First-principles data

Formula  Symmetry  Method  Result  experiment
Tl2Hg2CdTe4  C2  DFT-PBEsol  energy of formation -0.21 eV/atom  -
LiAuO2  I4122  DFT-r2SCAN  bulk modulus 105 GPa  -
3R-molybdenum ditelluride  -  r2SCAN+D4  energy of formation -0.31 eV/atom  MoTe2 (P21/m): formation enthalpy = -84 kJ/mol (powder, 298.15 K, quoted from O'Hare and Hope)
NaInSe<sub>2</sub>  I-42d  DFT-HSE06  computed least direct gap 2.40 eV; density 3.98 g/cm³; energy above competing phases -47 meV/atom  -